Calculated properties

When orthorhombic B3In2N7Sb2 (Imm2) (in the unit cell of In2Al2B3N7) is calculated with BEEF-vdW, the density of states within about 0.4 eV of the Fermi level is 0.101 states/eV per atom. We ran EAM (force field) on face-centered cubic Al and found that its longitudinal speed of sound in a polycrystal is 6.359 km/s, its transverse speed of sound in a polycrystal is 3.084 km/s and its elastic Debye temperature is 404.4 K. Experimentally, it has a longitudinal speed of sound of 6.42 km/s (polycrystal, 295 K), a transverse speed of sound of 3.111 km/s (298 K, quasi-isotropic) and a Debye temperature of 390 K (fcc, calorimetric, approximate). When tetragonal AuNb8 (I4/mmm) is calculated with BLYP, the density of states within about 0.2 eV of the Fermi level is 0.914 states/eV per atom. When tetragonal CaCs2F6Mn (P4/mmm) is calculated with PBE+U, the lattice constant a is 4.504 Å and the lattice constant c is 8.921 Å. We ran PET-MAD-S 1.6 (machine-learned potential) on hexagonal CuTe2Zr6 (P-62m) and found that its volume is 21.5 Å³ per atom. When orthorhombic C2Ge2TaTi3 (Pmm2) (-1.6% axial strain in the [001] direction) is calculated with PBEsol, the energy relative to the unstrained cell is 2.833 meV/atom and the uniaxial stress, positive in tension is -3.890 GPa. When orthorhombic Hg2S6SeTeZn6 (Imm2) (ε_biax = +1.6% in the (001) plane, all other strains zero) is calculated with r²SCAN, the mean electron mass is 0.13 electron masses. We ran r²SCAN on tetragonal LaLuP2 (P4/mmm) and found that its volume is 24.7 Å³ per atom. When InGaTe3 (P63/mmc) is calculated with r²SCAN, the energy of formation is -0.18 eV per atom. When LaYO3 (P-6m2) is calculated with RS-DDH, the calculated band gap is 4.10 eV. When cubic perovskite Cl3KMn is calculated with PBEsol+U, the largest spin moment on one atom is 4.513 μB. As measured, Cl3KMn (orthorhombic, Pnma) has an ordered moment of 3.78 μB (for Mn, 1.4 K). We ran r²SCAN on rhombohedral AlCCr2 (R3m) and found that its elastic Debye temperature is 769.4 K. Measurements on AlCCr2 (211 MAX phase, P63/mmc) find a Debye temperature of 644 K (from elastic constants). When rhombohedral NiPt3Te8 (R-3m) is calculated with OFR2, the density of states within about 0.4 eV of the Fermi level is 0.388 states/eV per atom. When Y2CrAlO6 (P4/mmm) is calculated with CHGNet 0.3.0 (machine-learned potential) (remark: not the ground state), the shear modulus (Hill average) is 95.75 GPa, the Young's modulus (Hill average) is 249.5 GPa, the elastic constant C11 is 333.4 GPa, the elastic constant C12 is 168.4 GPa, the elastic constant C13 is 135.4 GPa and the elastic constant C33 is 352.8 GPa. We ran SevenNet-0 (machine-learned potential) on orthorhombic Ba2Lu2Se5 (Ima2) and found that its bulk modulus is 38 GPa. When Pd2Sn (P63/mmc) is calculated with r²SCAN, the volume is 16.8 Å³ per atom. When rhombohedral AuNi (R-3m) (in the unit cell of PdAu) is calculated with PBEsol, the density of states within about 0.2 eV of the Fermi level is 1.482 states/eV per atom, the mean Fermi velocity is 2.666 10⁵ m/s, the spin polarisation near the Fermi level is -72.57 % and the largest spin moment on one atom is 0.595 μB. When tetragonal CuFOSr (P4/nmm) is calculated with HSEsol, the calculated smallest direct gap is 1.589 eV. We ran DD-r2SCANH on triclinic C22H24Se4 (P-1) and found that its calculated smallest direct gap is 3.385 eV. When GdAsSO2 (Cm) is calculated with PBEsol, the energy of formation is -1.91 eV per atom. We ran PBEsol on hexagonal HgO (P63mc) and found that its volume is 17.2 Å³ per atom. Experiment gives HgO (Imm2) a volume of 16.13 Å³/atom (diffraction). We ran rev-vdW-DF2 on Sb2S2Se (R3m) and found that its elastic constant C13 is 21.75 GPa, its elastic constant C33 is 41.03 GPa, its elastic constant C44 is 23.07 GPa and its Poisson's ratio (Hill average) is 0.239. When trigonal Cd2PtY3 (P-3m1) is calculated with HSE06, the calculated band gap is 0.00 eV. We ran PBEsol on TiTaO4 (P21/c) and found that its density of states within about 0.4 eV of the Fermi level is 0.502 states/eV per atom, its spin polarisation near the Fermi level is 50.80 % and its largest spin moment on one atom is 0.635 μB.